Calculations on TiFeO4 [C222] with PET-OMat-S (machine-learned potential) yield a shear modulus (VRH average) of 43.06 GPa, a modulus of elasticity (Hill average) of 117.3 GPa, a Poisson's ratio (Voigt–Reuss–Hill average) of 0.362, a polycrystalline longitudinal sound velocity of 7.078 km/s, a polycrystalline transverse sound velocity of 3.289 km/s and a Debye temperature from elastic constants of 486.3 K.
Calculations on wurtzite AlSb [P63mc] with BLYP yield a shear modulus (VRH average) of 28.67 GPa, a modulus of elasticity (Hill average) of 70.11 GPa, an elastic stiffness constant C11 of 84.30 GPa, an elastic stiffness constant C12 of 25.21 GPa and an elastic stiffness constant C13 of 16.03 GPa. Experiment gives AlSb (F-43m) a shear modulus of 32.5 GPa (isotropic average). Experiment gives AlSb (zincblende, F-43m) a Young's modulus of 79.4 GPa (isotropic polycrystal average).
With SevenNet-l3i5+D3(BJ) (machine-learned potential), we obtain for Na3LiS4 [P-3m1] a shear modulus (VRH average) of 11.86 GPa, a modulus of elasticity (Hill average) of 31.50 GPa, an elastic stiffness constant C11 of 55.92 GPa, an elastic stiffness constant C12 of 27.14 GPa, an elastic stiffness constant C13 of 15.00 GPa and an elastic stiffness constant C33 of 50.89 GPa.
With MACE-MPA-0 (machine-learned potential), we obtain for TiSiO4 (titanium orthosilicate) [F-43m, No. 216] a shear modulus (VRH average) of 26.75 GPa, a modulus of elasticity (Hill average) of 73.97 GPa and a highest zone-center phonon frequency of the computed cell of 1088 cm^-1.
Calculations on ordered HgS0.5Se0.5 [P3m1, No. 156] with Stillinger-Weber (force field) yield a shear modulus (VRH average) of 21.28 GPa, a modulus of elasticity (Hill average) of 57.04 GPa, an elastic stiffness constant C11 of 89.76 GPa, an elastic stiffness constant C12 of 46.86 GPa, an elastic stiffness constant C13 of 42.13 GPa and an elastic stiffness constant C33 of 93.52 GPa.
Calculations on WVN2 [Imm2] with PET-OMat-S (machine-learned potential) yield a shear modulus (VRH average) of 212.4 GPa, a modulus of elasticity (Hill average) of 533.8 GPa, a Poisson's ratio (Voigt–Reuss–Hill average) of 0.257, a polycrystalline longitudinal sound velocity of 7.518 km/s, a polycrystalline transverse sound velocity of 4.302 km/s and a Debye temperature from elastic constants of 671.8 K.
Calculations on zinc blende Sn0.5Ge0.5 (at 4 GPa) with GGA-PBEsol yield a shear modulus (VRH average) of 33.48 GPa, a modulus of elasticity (Hill average) of 86.95 GPa, an elastic stiffness constant C11 of 102.7 GPa, an elastic stiffness constant C12 of 56.57 GPa and an elastic stiffness constant C44 of 42.98 GPa.
Calculations on half-Heusler yttrium palladium bismuthide with r²SCAN yield a shear modulus (VRH average) of 41.71 GPa, a modulus of elasticity (Hill average) of 107.8 GPa, an elastic stiffness constant C11 of 138.8 GPa, an elastic stiffness constant C12 of 60.27 GPa and an elastic stiffness constant C44 of 43.41 GPa.
Calculations on wurtzite indium(III) antimonide with SevenNet-0 (machine-learned potential) yield a shear modulus (VRH average) of 12.79 GPa, a modulus of elasticity (Hill average) of 34.43 GPa, an elastic stiffness constant C11 of 54.68 GPa, an elastic stiffness constant C12 of 30.34 GPa, an elastic stiffness constant C13 of 25.66 GPa and an elastic stiffness constant C33 of 62.13 GPa. Experimentally, InSb (zincblende, F-43m) has a shear modulus of 24.2 GPa (isotropic polycrystal average) and a Young's modulus of 61.9 GPa (isotropic polycrystal average).
Calculations on RbSr2AsBr2 [P-6m2] with PET-OMat-S (machine-learned potential) yield a shear modulus (VRH average) of 11.62 GPa, a modulus of elasticity (Hill average) of 29.64 GPa, an elastic stiffness constant C11 of 37.28 GPa, an elastic stiffness constant C12 of 19.35 GPa, an elastic stiffness constant C13 of 8.71 GPa and an elastic stiffness constant C33 of 49.68 GPa.
With MACE-MPA-0 (machine-learned potential), we obtain for ordered Ta0.125Nb0.875C [Fmm2, No. 42] a shear modulus (VRH average) of 82.86 GPa, a modulus of elasticity (Hill average) of 229.4 GPa, a Poisson's ratio (Voigt–Reuss–Hill average) of 0.384, a polycrystalline longitudinal sound velocity of 7.339 km/s, a polycrystalline transverse sound velocity of 3.182 km/s and a Debye temperature from elastic constants of 470.5 K.
With GGA-PBE, we obtain for hexagonal gallium(III) nitride a shear modulus (VRH average) of 98.40 GPa, a modulus of elasticity (Hill average) of 250.4 GPa, an elastic stiffness constant C11 of 327.3 GPa, an elastic stiffness constant C12 of 128.7 GPa, an elastic stiffness constant C13 of 96.29 GPa and an elastic stiffness constant C33 of 354.0 GPa. In the lab, it shows a shear modulus of 121 GPa (wurtzite, single crystal, indentation), a Young's modulus of 308 GPa (single crystal), a C11 of 390 GPa (single crystal, 300 K), a C12 of 145 GPa (single crystal, 300 K), a C13 of 106 GPa (wurtzite, single crystal, bulk) and a C33 of 379 GPa (wurtzite).
With PET-OMat-S (machine-learned potential), we obtain for CoPd2Pt [P2/m, No. 10] a shear modulus (VRH average) of 69.90 GPa, a modulus of elasticity (Hill average) of 184.4 GPa, a Poisson's ratio (Voigt–Reuss–Hill average) of 0.319, a polycrystalline longitudinal sound velocity of 4.428 km/s, a polycrystalline transverse sound velocity of 2.283 km/s and a Debye temperature from elastic constants of 312.5 K.
Calculations on MnZnTiO4 [Imma, No. 74] with SevenNet-0 (machine-learned potential) yield a shear modulus (VRH average) of 49.74 GPa and a modulus of elasticity (Hill average) of 133.7 GPa.
Calculations on face-centered cubic nickel with EAM (force field) yield a shear modulus (VRH average) of 85.49 GPa, a modulus of elasticity (Hill average) of 221.3 GPa, an elastic stiffness constant C11 of 244.5 GPa, an elastic stiffness constant C12 of 147.2 GPa and an elastic stiffness constant C44 of 124.7 GPa. In the lab, it shows a shear modulus of 78 GPa (fcc), a Young's modulus of 210 GPa (298 K), a C11 of 250 GPa (rounded values), a C12 of 147.3 GPa (cubic, single crystal, 298 K) and a C44 of 123.5 GPa (10 MHz pulse-echo).
With rev-vdW-DF2, we obtain for ordered PbS0.25Se0.75 [Pmm2, No. 25] a shear modulus (VRH average) of 27.82 GPa, a modulus of elasticity (Hill average) of 70.21 GPa and a Poisson's ratio (Voigt–Reuss–Hill average) of 0.262.
Calculations on ordered Sn0.2Si0.8C [R3m, No. 160] with PET-MAD-S 1.6 (machine-learned potential) yield a shear modulus (VRH average) of 147.4 GPa, a modulus of elasticity (Hill average) of 353.4 GPa, an elastic stiffness constant C11 of 411.3 GPa, an elastic stiffness constant C12 of 106.2 GPa, an elastic stiffness constant C13 of 62.54 GPa and an elastic stiffness constant C33 of 475.3 GPa.
Calculations on L12 PtFe3 [Pm-3m] with SevenNet-l3i5 (machine-learned potential) yield a shear modulus (VRH average) of 30.27 GPa, a modulus of elasticity (Hill average) of 85.45 GPa, an elastic stiffness constant C11 of 175.3 GPa, an elastic stiffness constant C12 of 153.4 GPa, an elastic stiffness constant C44 of 58.12 GPa and a Poisson's ratio (Voigt–Reuss–Hill average) of 0.411.
Calculations on InN [F-43m] with GFN1-xTB (tight binding) yield a shear modulus (VRH average) of 30.84 GPa, a modulus of elasticity (Hill average) of 81.67 GPa, an energy difference ΔE with respect to the wurtzite phase of -9.69 meV per atom, a Poisson's ratio (Voigt–Reuss–Hill average) of 0.324, a Vickers hardness H_V from an empirical formula of 4.656 GPa and a polycrystalline longitudinal sound velocity of 4.393 km/s. As measured, InN (wurtzite, P63mc) has a Knoop hardness of 1140 kgf/mm², or 11.18 GPa.
Calculations on Ca2Mn2N [P4/mmm, No. 123] with PET-OMat-S (machine-learned potential) yield a shear modulus (VRH average) of 27.24 GPa, a modulus of elasticity (Hill average) of 67.44 GPa, a highest zone-center phonon frequency of the computed cell of 594.1 cm^-1, a Poisson's ratio (Voigt–Reuss–Hill average) of 0.238, a polycrystalline longitudinal sound velocity of 4.749 km/s and a polycrystalline transverse sound velocity of 2.785 km/s.
Calculations on Zr3PtSi4 [Pm, No. 6] with SevenNet-0 (machine-learned potential) yield a shear modulus (VRH average) of 36.21 GPa, a modulus of elasticity (Hill average) of 98.88 GPa, a Poisson's ratio (Voigt–Reuss–Hill average) of 0.366, a polycrystalline longitudinal sound velocity of 4.962 km/s, a polycrystalline transverse sound velocity of 2.284 km/s and a Debye temperature from elastic constants of 295.8 K.
Calculations on ordered AlP0.5As0.5 [R3m, No. 160] with SevenNet-l3i5 (machine-learned potential) yield a shear modulus (VRH average) of 35.63 GPa, a modulus of elasticity (Hill average) of 92.69 GPa, an elastic stiffness constant C11 of 137.1 GPa, an elastic stiffness constant C12 of 56.75 GPa, an elastic stiffness constant C13 of 43.53 GPa and an elastic stiffness constant C33 of 136.1 GPa.
With PET-OMat-S (machine-learned potential), we obtain for InGa2N2As [P3m1] a shear modulus (VRH average) of 39.76 GPa, a modulus of elasticity (Hill average) of 104.6 GPa, an elastic stiffness constant C11 of 147.4 GPa, an elastic stiffness constant C12 of 70.69 GPa, an elastic stiffness constant C13 of 54.07 GPa and an elastic stiffness constant C33 of 198.9 GPa.
With PET-OMat-S+D3(BJ) (machine-learned potential), we obtain for tellurium-I a shear modulus (VRH average) of 12.48 GPa, a modulus of elasticity (Hill average) of 33.33 GPa, an elastic stiffness constant C11 of 44.73 GPa, an elastic stiffness constant C12 of 20.60 GPa, an elastic stiffness constant C13 of 37.96 GPa and an elastic stiffness constant C33 of 54.36 GPa. Measurements on it find a shear modulus of 16.7 GPa (A8), a Young's modulus of 41 GPa, a C11 of 32.6 GPa (at room temperature, on a single crystal), a C12 of 8.45 GPa (single crystal), a C13 of 24.9 GPa (trigonal, single crystal, 298 K) and a C33 of 72.2 GPa (single crystal, 295 K, sound velocity).